Calculated properties

[DFT-HSE06] In5NP3As in Cm, (010) surface, 8.1 Å film: calculated VBM–CBM gap = 1.71 eV
[DFT (LDA)] Pb4SnS5 in I4/m, (110)-oriented surface, 19.7 Å thick layer: calculated VBM–CBM gap = 0.35 eV [measured: bulk Pb0.8Sn0.2S (alloy, Pnma): band gap = 1.22 eV (295 K, diffuse reflectance)]
[HISS+SOC] CsRbAg6TeS3 in Cm: calculated VBM–CBM gap = 2.98 eV
[GLLB-SC] Ga6P2As3Sb in Cm, (010)-oriented surface, 6.0 Å thick layer: calculated VBM–CBM gap = 1.51 eV